How well do first-principles methods describe Ca3ZnMnO6 (R-3c)?

### Néel temperature
| source | value | notes |
|---|---|---|
| r²SCAN+U | 16 K | calculated |
| measured | 25 K | by susceptibility and heat capacity, on a polycrystal |

### Lattice constant a
| source | value | notes |
|---|---|---|
| PBE+U | 9.213 Å | calculated |
| measured | 9.133 Å | 25 K, neutron powder diffraction |

### Lattice constant c
| source | value | notes |
|---|---|---|
| PBE+U | 10.73 Å | calculated |
| measured | 10.623 Å | 25 K, neutron powder diffraction |

### Curie-Weiss temperature
| source | value | notes |
|---|---|---|
| r²SCAN+U | -20 K | calculated |
| measured | -47 K | from a Curie–Weiss fit |

### Magnon bandwidth
| source | value | notes |
|---|---|---|
| r²SCAN+U | 4.6 meV | calculated |
| measured | 5 meV | highest magnon energy, roughly, at 5 K, by inelastic neutron scattering, on a powder |